DFT results

PBEsol gives MgCdHF₃ (Cmcm) a calculated bandgap of 4.17 eV.
HSE06@PBE gives SiGe₂N₄ (P2₁/m) (+2.25% shear strain between [001] and [010]) a calculated bandgap of 4.24 eV.
HSE06 predicts that TlO₄Cl (F-43m) (+3% biaxial strain in the (001) plane, other dimensions held) has a calculated bandgap of 6.15 eV.
GW (G₀W₀@LDA) predicts that ordered W₀.₅Mo₀.₅Se₂ (P-6m2) (remark: doubtful) has a calculated bandgap of 1.09 eV. Experiment gives W0.5Mo0.5Se2 (monolayer, P63/mmc) an optical gap of 1.57 eV (monolayer, 300 K, photoluminescence).
vdW-DF-C09 gives ordered Hf₀.₅Ti₀.₅Ge (Cmmm) (+3% uniaxial strain along [010], other dimensions held) a calculated bandgap of 0.00 eV.
GW (G₀W₀@PBE) predicts that tetragonal SiS2 (I-42d) (+0.8% biaxial strain in the (001) plane) has a calculated bandgap of 4.67 eV.
PBE0@PBE predicts that ordered Ta₁.₅Nb₀.₅O₅ (Amm2) (+1.6% biaxial strain in the (001) plane) has a calculated bandgap of 5.11 eV.
HSE06@PBE gives NaKGeF₆ (F-43m) a calculated bandgap of 8.36 eV.
GW (G₀W₀@PBE) predicts that NaYF4 (R-3m) has a calculated bandgap of 10.12 eV.
PBE gives BaSrTi2O6 (Cm) (-1% biaxial strain in the (001) plane) a calculated bandgap of 1.89 eV. When Ba0.5Sr0.5TiO3 (alloy, Pm-3m) is measured, the optical gap is 3.2 eV (film, spin-coated at 8000 rpm on Si(100), annealed 850 C, reflectance Tauc plot).
PBE0@PBE gives ordered In₀.₅Ga₀.₅N (P3m1) (-3% uniaxial strain along [11-20], other dimensions held) a calculated bandgap of 1.98 eV. As measured, In0.5Ga0.5N (alloy, wurtzite, P63mc) has a band gap of 1.75 eV (film, 295 K, optical absorption).
HSE06@PBE predicts that ordered Sn₀.₅Si₀.₅O₂ (Pc) (+4.5% biaxial strain in the (001) plane, other dimensions held) has a calculated bandgap of 4.98 eV.
r²SCAN predicts that a sheet of WSSe has a calculated bandgap of 1.80 eV.
LDA gives Hf₅ZrN₆ (P-6m2) a calculated bandgap of 0.00 eV.
PBEsol gives SrVO₂Se (P4/mmm) a calculated bandgap of 0.00 eV.
WC predicts that ordered Na₀.₅Li₀.₅S (P6₃/mmc) (+3% biaxial strain in the (0001) plane, other dimensions held) has a calculated bandgap of 0.98 eV.